1. tetragonal CoCu [P4/mmm, no. 123]: PBEsol net moment 0.84 μB per atom
2. monoclinic SnSi₂O₆ [C2, no. 5]: HSE06 calculated band gap 5.07 eV
3. w-BN [P63mc], +1% uniaxial strain along [1-100]: PET-OMAD-S (machine-learned potential) volume 5.9 Å³ per atom [experiment: unstrained BN (F-43m): volume = 5.91 Å³/atom (diffraction)]
4. klockmannite CuSe [P63/mmc], +3% biaxial strain in the (0001) plane: PBE+D4 density of states within about 0.4 eV of the Fermi level 0.405 states/eV per atom
5. trigonal ZrMoCN [P3m1, no. 156]: rev-vdW-DF2 density of states within about 0.2 eV of the Fermi level 0.726 states/eV per atom, mean Fermi velocity 3.100 10⁵ m/s
6. orthorhombic Mn₂Ti₄Si₂Ge₃ [Ibam, no. 72]: PBE energy of formation -0.40 eV per atom
7. orthorhombic Na₂S₃ [Cmc2₁, no. 36]: PET-OMat-S (machine-learned potential) energy of formation -0.67 eV per atom [experiment: Na2S3 (phase not stated): formation enthalpy = -103.4 kcal/mol (298 K)]
8. Ta3NiSi4 [Pm]: MACE-MPA-0 (machine-learned potential) volume 14.5 Å³ per atom
9. YSc2In2N5 [Cm], +1% biaxial strain in the (001) plane: r2SCAN+rVV10 hole mass (harmonic mean over directions) 0.727 m_e
10. rhombohedral AgAl₃ [R-3m, no. 166]: PBEsol mean Fermi velocity 10.12 10⁵ m/s
11. hexagonal LaCu₂ [P6/mmm, no. 191]: PW91 density of states within about 0.2 eV of the Fermi level 0.658 states/eV per atom, mean Fermi velocity 5.152 10⁵ m/s
12. hexagonal WMoTe₄ [P-6m2, no. 187]: rSCAN (remark: doubtful: it includes the strain energy of another functional's geometry) energy of formation -0.21 eV per atom
13. WSe₂, two-dimensional structure: r2SCAN mean distance to the nearest neighbour 2.534 Å, height between the outermost atoms 3.322 Å, lattice constant a 3.315 Å, mean distance from the Se site to its 3 nearest neighbours 2.534 Å
14. rhombohedral Pt₃RhAl₄ [R3, no. 146]: PET-OMat-S (machine-learned potential) shear modulus (Hill average) 74.42 GPa, Young's modulus (Hill average) 196.6 GPa, elastic constant C11 284.9 GPa, elastic constant C12 132.6 GPa, elastic constant C13 134.9 GPa, elastic constant C33 272.3 GPa
15. monoclinic Mg₃ZnO₄ [C2/m, no. 12], C2/m ordering, 42% unlike pairs: PBE volume 9.7 Å³ per atom
16. monoclinic Au₆In₄SnBi [C2/m, no. 12]: PBE shortest distance from Au to its first shell of neighbours 2.873 Å, longest distance from Au to its first shell of neighbours 3.267 Å
17. TiMoN2 [P4/mmm]: PBE energy of formation -0.91 eV per atom
18. Z phase (NbCrN): PBE energy of formation -0.79 eV per atom
19. rhombohedral PbRe₂O₆ [R-3m, no. 166], under uniaxial strain of +1.2% in the [0001] direction: PBE (remark: doubtful) energy relative to the unstrained cell 2.353 meV/atom
20. WTe₂, two-dimensional structure: r2SCAN (remark: doubtful: it includes the strain energy of another functional's geometry) energy of formation -0.09 eV per atom
21. Sc4InN5 [Immm], +3% biaxial strain in the (001) plane: WC calculated smallest direct gap 0.875 eV
22. rhombohedral Fe₃InO₆ [R3, no. 146]: PBEsol net moment 0.50 μB per atom
23. Ba4Ni6SO16 [Fmm2]: PBE+U lattice constant a 13.83 Å, lattice constant b 13.85 Å, lattice constant c 9.800 Å
24. trigonal AuCuSn₂ [P-3m1, no. 164], under uniaxial strain of -1.2% in the [0001] direction: RPBE density of states within about 0.2 eV of the Fermi level 0.314 states/eV per atom, mean Fermi velocity 11.51 10⁵ m/s
25. ZnIn2Se4 [I-4], +2.25% biaxial strain in the (001) plane, other dimensions held: r2SCAN lowest optical phonon at the zone centre (negative if imaginary) 68.11 cm⁻¹, mean electronic relative permittivity 6.600, long-wavelength refractive index (mean over directions) 2.569 [experiment: ZnIn2Se4 (I-4): electronic permittivity = 6.84 (film, nanostructure, transmittance and reflectance)]
26. tetragonal PbLaAlO₄ [I4mm, no. 107]: PBEsol elastic constant C13 120.0 GPa, elastic constant C33 222.8 GPa, elastic constant C44 46.76 GPa, Poisson's ratio (Hill average) 0.325, longitudinal speed of sound in a polycrystal 5.434 km/s, transverse speed of sound in a polycrystal 2.765 km/s
27. tetragonal InGaPAs [P-4m2, no. 115], (110) in-plane biaxial strain of -3.6%: PBEsol energy relative to the unstrained cell 21.57 meV/atom, mean in-plane stress, positive in tension -4.109 GPa
28. Sc3In2N5 [R-3m]: PET-MAD-S 1.6 (machine-learned potential) elastic constant C44 99.84 GPa, Poisson's ratio (Hill average) 0.237, longitudinal speed of sound in a polycrystal 7.646 km/s, transverse speed of sound in a polycrystal 4.487 km/s, elastic Debye temperature 650.8 K
29. hexagonal Eu₅PbGe₅ [P-6m2, no. 187]: PBE+U lattice constant a 5.792 Å, lattice constant c 10.56 Å
30. 4H-SiC, under uniaxial strain of +1% in the [0001] direction: PBE volume 10.6 Å³ per atom [experiment: unstrained SiC (R3m): volume = 10.34 Å³/atom (diffraction)]
31. trigonal Mo₄S₅SeTe₂ [P3m1, no. 156]: LDA (remark: doubtful: it includes the strain energy of another functional's geometry) energy of formation -0.80 eV per atom
32. cubic Mn [Im-3m, no. 229]: BLYP (remark: not the ground state) volume 11.4 Å³ per atom [experiment: Mn (I-43m): volume = 12.21 Å³/atom (298 K, diffraction)]